Calculated properties

Compound  Symmetry  Case  Functional  Remark  Result  experiment
LaPtPdGa2  P4/nmm  -  r2SCAN meta-GGA  -  near-Fermi-level density of states (DOS, window half-width ≈ 0.2 eV) 0.653 states/eV per atom  -
PbSnSSe  R3m  neutral S vacancy (next to 6 Pb), 32-atom cell  GGA-PBEsol  -  calculated energy separation between the highest filled and lowest empty states 0.000 eV  -
Hf$_{2}$TiS$_{4}$Se$_{2}$  -  nanosheet  optPBE-vdW  -  E$_{vac}$ − E$_{VBM}$ 5.97 eV  -
Pt$_{8}$In$_{2}$P  P4/mmm  neutral phosphorus antisite on the platinum site ($\mathrm{P_{Pt}}$) (site 3 of 3), supercell of 33 atoms  r2SCAN meta-GGA  -  greatest distance moved by any host atom 0.227 Å  -
NbCl$_{2}$BrI  Immm  sulfur replacing chlorine ($\mathrm{S_{Cl}}$), 1 of 12 replaced  r²SCAN+D3(BJ)  -  net spin magnetic moment per cell 1 μB; maximum spin magnetic moment on a single atom 0.495 μB  -
Pd$_{2}$Sn  P$\bar{6}$2m  lead replacing tin ($\mathrm{Pb_{Sn}}$) (11-fold site), doped with 11.1% lead  GGA-PBEsol  doubtful  near-Fermi-level density of states (DOS, window half-width ≈ 0.4 eV) 0.309 states/eV per atom  -
ScHf5N5  P-1  -  HSE06 hybrid DFT  -  near-Fermi-level density of states (DOS, window half-width ≈ 0.4 eV) 0.260 states/eV per atom  -
Cu2Ag7  P-31m  -  r2SCAN meta-GGA  -  K$_{0}$ 112 GPa  -
Co$_{3}$CuAl$_{2}$(11$\bar{2}$0) slab  P3m1  6.5 Å thick film  r2SCAN meta-GGA  -  near-Fermi-level density of states (DOS, window half-width ≈ 0.2 eV) 0.540 states/eV per atom; spin polarisation near the Fermi level -30.07 %; maximum spin magnetic moment on a single atom 1.905 μB  -
CsAg$_{3}$Se$_{2}$(100) slab  C2/m  15.2 Å thick film  r2SCAN meta-GGA  -  E$_{vac}$ − E$_{VBM}$ 3.91 eV  -
CdCN$_{2}$  R$\bar{3}$m  -  GGA-PBEsol  -  volume per atom 13.0 Å^3/atom  volume 13.10 Å³/atom (diffraction)
ZrNb$_{2}$Si$_{2}$C$_{5}$  P3m1  germanium replacing carbon ($\mathrm{Ge_{C}}$) (next to 3 Nb and 1 Si), 1 of 20 replaced  r²SCAN-L  -  near-Fermi-level density of states (DOS, window half-width ≈ 0.4 eV) 0.277 states/eV per atom  -
Ru$_{3}$Co$_{5}$Si$_{8}$  R3  gallium replacing cobalt ($\mathrm{Ga_{Co}}$) (next to 7 Si), 1 of 10 replaced  GGA-PBEsol  -  energy of substitution 1.89 eV  -
BaYMn$_{4}$P$_{4}$  P4/mmm  -  PBEsol+DMFT  -  long-time d-shell moment in the paramagnet (maximum over sites) 1.920 μB; max. instantaneous d moment 2.593 μB  -
Cs$_{2}$NbBr$_{2}$I$_{4}$  C2/m  -  r2SCAN meta-GGA  -  smallest interatomic separation 2.541 Å  -
Sr$_{2}$MnO$_{3}$F  P4/nmm  -  r2SCAN meta-GGA  not the ground state  near-Fermi-level density of states (DOS, window half-width ≈ 0.4 eV) 0.136 states/eV per atom; spin polarisation near the Fermi level 100 %; maximum spin magnetic moment on a single atom 3.373 μB  -